DFT-LDA predicts that Ir₂SnGeTe₈ (space group P1̄, triclinic) has a computed E_g of 0.00 eV. rVV10 gives ZrSnPtS₆ (space group P3m1, trigonal) (+1.5% shear strain between [1-100] and [0001]) a computed E_g of 0.50 eV. LMBJ predicts that MgAl₂O₄ spinel (space group Fd3̄m, cubic) (-1.2% uniaxial strain along [111]) has a computed E_g of 7.71 eV. HSE gives Ag₅Pt (space group Cmmm, orthorhombic) (on the lattice of Rh5Pt) a computed E_g of 0.00 eV. HSE predicts that Fr₃CsBr₄Cl₄ (space group Amm2, orthorhombic) has a computed E_g of 3.75 eV. r2SCAN+D3(BJ) predicts that TaSe₂H (space group R3m, rhombohedral) has a computed E_g of 1.87 eV. mTASK gives Sn2Ge3S2Se3 (space group R3m) (at 0.5 GPa) a computed E_g of 0.18 eV. DFT-LDA predicts that Zr₂S₃Se (space group P3m1, trigonal) (on the lattice of Mo2S3Se) has a computed E_g of 0.00 eV. MS-PBEl predicts that Zr₂CoSi₂ (space group C2/m, monoclinic) has a computed E_g of 0.00 eV. Experiment gives Sc0.20Al0.80N (wurtzite, P63mc) a band gap of 5.4 eV (film, optical absorption). HSE gives ScAl₄N₅ (space group I4̄m2, tetragonal) (-0.75% uniaxial strain along [100]) a computed E_g of 3.79 eV. GW (G0W0@r2SCAN) gives SrYScTe₄ (space group P2/m, monoclinic) (+2.4% biaxial strain in the (001) plane, other dimensions held) a computed E_g of 1.89 eV. DD-r2SCANH gives Zr₃TiO₈ (space group P4̄3m, cubic) a computed E_g of 5.68 eV.